Simulation summary

* PbSnO$_2$ (space group Cmc2$_1$): r2SCAN+rVV10 volume 17.9 Å³ per atom
* HfSnS$_4$ (space group P3m1): PET-OMat-S+D3(BJ) (machine-learned potential) volume 22.2 Å³ per atom
* La$_4$AgAuCu$_2$Se$_8$ (space group P2), under uniaxial strain of -1.5% in the [010] direction: PET-OMat-S (machine-learned potential) volume 24.8 Å³ per atom
* CsCl-type NiMn, 4 GPa: DFT (PBEsol) volume 11.6 Å³ per atom [experiment: NiMn (Pm-3m) at ambient pressure: volume = 13.23 Å³/atom (diffraction)]
* TaAl (space group R$\bar{3}$m): EAM (force field) (remark: doubtful: it relaxed to a cell whose proportions differ from the given one's by over 8%) volume 17.6 Å³ per atom
* AuFeMn2O6 (space group R3): DFT (PBEsol) volume 10.3 Å³ per atom
* CuPt-ordered Ga2AsSb (space group R3m): PBE+D3 volume 26.6 Å³ per atom
* GeSnO4 (space group Cmmm): MACE-MPA-0 (machine-learned potential) volume 11.1 Å³ per atom
* ordered Ge$_{0.5}$Si$_{0.5}$O$_2$ (space group Cmmm), under uniaxial strain of +1% in the [100] direction: rigid-ion Morse (force field) volume 8.9 Å³ per atom
* VHfSiN (space group R3m): PET-MAD-S 1.6 (machine-learned potential) volume 13.2 Å³ per atom
* wurtzite cadmium monosulfide: PET-MAD-S 1.6+D3(BJ) (machine-learned potential) volume 25.0 Å³ per atom [experiment: volume = 25.12 Å³/atom (diffraction)]
* LiRuGa$_2$ (space group Fm$\bar{3}$m): PET-OMAD-S (machine-learned potential) volume 13.4 Å³ per atom [experiment: volume = 14.03 Å³/atom (diffraction)]
* ferrite (elemental iron): DFT (PBE) volume 11.5 Å³ per atom [experiment: volume = 11.77 Å³/atom (300 K, diffraction)]
* Ti$_2$MoN$_3$ (space group Immm), 12 GPa: CHGNet 0.3.0 (machine-learned potential) volume 9.4 Å³ per atom
* Sn2Ge2SeTe3 (space group Cm), -2% uniaxial strain along [001]: DFT (PBE) volume 29.2 Å³ per atom
* zinc blende gallium mononitride (space group F$\bar{4}$3m): DFT (LDA) volume 11.1 Å³ per atom [experiment: GaN (P63mc): volume = 11.52 Å³/atom (diffraction)]
* RuCoNiSi6 (space group P3m1), at 1.5 GPa: MACE-MPA-0 (machine-learned potential) volume 13.7 Å³ per atom
* iridium ditelluride (IrTe$_2$) (space group C2/m), +1% biaxial strain parallel to (001): DFT (r2SCAN) volume 24.5 Å³ per atom [experiment: unstrained IrTe2 (C2): volume = 23.77 Å³/atom (100 K, diffraction)]
* matlockite-type bismuth(III) oxychloride, 4 GPa: PBE+D3(BJ) volume 17.6 Å³ per atom [experiment: BiOCl (P4/nmm) at ambient pressure: volume = 18.59 Å³/atom (diffraction)]
* CuZnSe$_2$ (space group R3m): DFT (r2SCAN) volume 21.4 Å³ per atom
* Zn6STe5 (space group Cm), +1% biaxial strain in the (010) plane: PET-MAD-S 1.6+D3(BJ) (machine-learned potential) volume 26.8 Å³ per atom
* HfZrCrN$_3$ (space group Imm2), 4 GPa: SevenNet-l3i5 (machine-learned potential) volume 10.9 Å³ per atom
* Nb$_3$WO$_8$ (space group P2/m), +2% biaxial strain parallel to (001): DFT (r2SCAN) volume 11.8 Å³ per atom
* Ta$_2$NbC$_3$ (space group Pmc2$_1$): DFT (PBE) volume 12.1 Å³ per atom